| crystal | symmetry | system | theory | remark | result | expt. |
|---|---|---|---|---|---|---|
| In3GaSe3S | - | freestanding sheet, biaxial strain ε∥ = +0.75% | HSE06@PBE | - | theoretical bandgap 2.33 eV | - |
| HfGeTi2O8 | Pmm2 | -1% biaxial strain in the (001) plane | rVV10 | - | me* 0.55 mₑ | - |
| VSe2 | - | freestanding sheet | GGA-PBEsol | doubtful | net magnetic moment μ 0.07 μB/atom | - |
| BiCl3 | P63/m, no. 176 | - | r²SCAN | - | V/N 26.4 Å3/atom | BiCl3 (Pna21): volume 27.58 Å³/atom (diffraction) |
| TaNb2B2 | P4/mbm | +1.5% biaxial strain in the (001) plane | WC | - | density of states within about 0.2 eV of the Fermi energy 0.294 states/eV per atom | - |
| AuCu7O4 | C2/m | - | PBE+D4 | doubtful: it includes the strain energy of another functional's geometry | enthalpy of formation -0.25 eV per atom | - |
| WTaSTe3 | - | freestanding sheet | GGA-PBE | - | density of states within about 0.2 eV of the Fermi energy 0.389 states/eV per atom; average in-plane Young's modulus Y2D 87.76 N/m | - |
| In2GaAlS6 | P-6m2, no. 187 | - | SevenNet-0+D3(BJ) (machine-learned potential) | - | bulk modulus 77 GPa | - |
| Ce3SnO8 | C2/m, no. 12 | - | r²SCAN | - | V/N 12.8 Å3/atom | - |
| V6BC3 | P-3m1, no. 164 | - | GGA-PBE | - | largest local spin magnetic moment μ_spin 0.000 μB | - |
| Be2Hf2AlSb | P-6m2 | +1.6% biaxial strain in the (0001) plane | DFT-LDA | - | V/N 15.9 Å3/atom | - |
| ZrNbC2 | R-3m, no. 166 | - | r2SCAN+rVV10 | doubtful: it includes the strain energy of another functional's geometry | enthalpy of formation -0.92 eV per atom | - |
| Sc2GaN3 | Immm, no. 71 | under 10 GPa | GGA-PBEsol | - | V/N 10.3 Å3/atom | - |
| MgZnBr4 | P2/m, no. 10 | - | MACE-MPA-0+D3(BJ) (machine-learned potential) | - | V/N 25.4 Å3/atom | - |
| BaMg2Sb2 | P-3m1, no. 164 | - | GGA-PBE | - | second-order elastic constant C33 65.18 GPa; second-order elastic constant C44 26.30 GPa; Poisson's ratio from the Hill-averaged bulk and shear moduli 0.227; polycrystalline longitudinal elastic wave velocity vl 3.986 km s⁻¹; aggregate shear-wave velocity VS 2.368 km s⁻¹; Debye temperature (elastic) 243.3 K | - |
| Sr2HfZrO6 | P4/mmm, no. 123 | - | DFT-LDA | - | theoretical bandgap 3.36 eV | - |
| VGe2Sb | R3m, no. 160 | - | r2SCAN+rVV10 | - | density of states within about 0.2 eV of the Fermi energy 0.753 states/eV per atom; average Fermi velocity 2.537 10⁵ m/s | - |
| RbBiO2 | R-3m, no. 166 | - | GGA-PBE | - | enthalpy of formation -1.23 eV per atom | - |
| ScBN2 | P3m1, no. 156 | - | LAK | - | V/N 10.6 Å3/atom | - |
| SnGe7Se8 | Cm, no. 8 | under biaxial strain of +2.4% in the (001) plane | optB86b-vdW | - | theoretical bandgap 1.00 eV | - |
| MnFePtCo9 | P3m1, no. 156 | +2% (0001) biaxial strain, out-of-plane dimension fixed | SevenNet-0 (machine-learned potential) | - | strain energy per atom 11.54 meV/atom; average of the two in-plane principal stresses (tension taken as positive) 7.862 GPa | - |
| NaLi3C2O6 | C2/m, no. 12 | under 4 GPa | PBE+D3 | - | me* 1.54 mₑ | - |
| AuGaNBr | R3m, no. 160 | - | PET-OMAD-S (machine-learned potential) | without LO-TO splitting | ω_max(Γ) 662 cm^-1 | - |
| CdZnSeTe | P3m1, no. 156 | uniaxially strained by +0.8% along [11-20] | PET-OMAD-S (machine-learned potential) | - | minimum optical phonon frequency ω_min at the Γ point (imaginary modes negative) 35.63 cm^-1 | - |